First-principles data

tetragonal MgMnCo2 (space group P4/mmm, #123) | HSE03 (remark: doubtful: it relaxed to a cell whose proportions differ from the given one's by over 8%) | volume 15.4 Å³/atom
La3SnO2 (space group Fmmm) | SevenNet-0 (machine-learned potential) | volume 23.2 Å³/atom
cubic NaYOsH6 (space group F-43m, #216), at 4 GPa | MACE-MPA-0 (machine-learned potential) | volume 9.3 Å³/atom
monoclinic CaZnP (space group C2/m, #12), +1% uniaxial strain along [010] | PBEsol | volume 20.6 Å³/atom
tetragonal Rb2Cd2F4BrCl (space group I4mm, #107), at 0.5 GPa | WC | volume 22.9 Å³/atom
tetragonal Ti2Mn2Al3Ga (space group I4mm, #107) | MACE-MPA-0 (machine-learned potential) | volume 14.8 Å³/atom
tetragonal CaYNO (space group P4/mmm, #123) | SevenNet-0 (machine-learned potential) | volume 14.4 Å³/atom
cubic CuSnBi (space group F-43m, #216), at 1.5 GPa | PBEsol | volume 23.2 Å³/atom
Mg2Hg2S3Se (space group P3m1) | HSE06 | volume 25.2 Å³/atom
rhombohedral CsOsF6 (space group R-3, #148), -1.5% uniaxial strain along [1-100] | r²SCAN (remark: doubtful: two programs disagree under PBEsol) | volume 17.7 Å³/atom
tetragonal Hg5S4Se (space group I4/mmm, #139) | LDA | volume 20.3 Å³/atom
cubic CaTiF6 (space group Fm-3m, #225) | LDA (remark: doubtful: the cell's symmetry or starting geometry may have kept it from a lower structure) | volume 16.7 Å³/atom; vs measured: CaTiF6 (R-3m): volume = 16.99 Å³/atom (diffraction)
rhombohedral V2MoN3 (space group R32, #155) | r²SCAN | volume 9.1 Å³/atom
ringwoodite (Mg2SiO4) | MACE-MPA-0+D3(BJ) (machine-learned potential) | volume 9.5 Å³/atom; vs measured: volume = 9.36 Å³/atom (diffraction)
orthorhombic Sr2AgGa3 (space group Pmm2, #25) | PBEsol | volume 24.8 Å³/atom
monoclinic In4BAs2PSb2 (space group Cm, #8) | PBEsol | volume 26.4 Å³/atom
monoclinic GaAl3PSb3 (space group Cm, #8) | rMS-RPBEl | volume 27.5 Å³/atom
YSi2TaO8 (space group I-4m2) | PET-OMAD-S (machine-learned potential) | volume 11.0 Å³/atom
tetragonal HfCo2Cu (space group P4/mmm, #123) | optPBE-vdW | volume 13.2 Å³/atom
rhombohedral Na2ScO6Br (space group R-3, #148) | MS2 | volume 11.0 Å³/atom
PbSi4O9 (space group C2) | MACE-MPA-0 (machine-learned potential) | volume 11.5 Å³/atom
tetragonal HfPd2Cu (space group I4/mmm, #139) | PBEsol | volume 15.0 Å³/atom
Al4P3N (space group Pm-3m) | HSE06 | volume 14.2 Å³/atom
tetragonal Mg2SiGeAs4 (space group I-4, #82) | WC | volume 24.4 Å³/atom
trigonal Cd3HgMn2Te6 (space group P3m1, #156) | r²SCAN+rVV10 (remark: not the ground state) | volume 33.6 Å³/atom
PdAuAgIn (space group I-4m2), -1.2% biaxial strain in the (100) plane | SevenNet-0 (machine-learned potential) | volume 17.9 Å³/atom
hexagonal WNb2C2Si (space group P63/mmc, #194) | r²SCAN | volume 12.7 Å³/atom
orthorhombic GaAlB2Sb4 (space group Pmm2, #25), +3% biaxial strain in the (001) plane | PET-OMat-S (machine-learned potential) | volume 24.8 Å³/atom
cubic LuZrF6 (space group Fm-3m, #225) | PBEsol | volume 18.9 Å³/atom
Ga4Si (space group I4/m) | LDA | volume 16.9 Å³/atom
orthorhombic Ba2Sr3Pd (space group Immm, #71), -1.6% biaxial strain in the (001) plane | PBEsol | volume 46.3 Å³/atom
tetragonal ZrV5Sn2 (space group P-4m2, #115) | PBEsol | volume 15.9 Å³/atom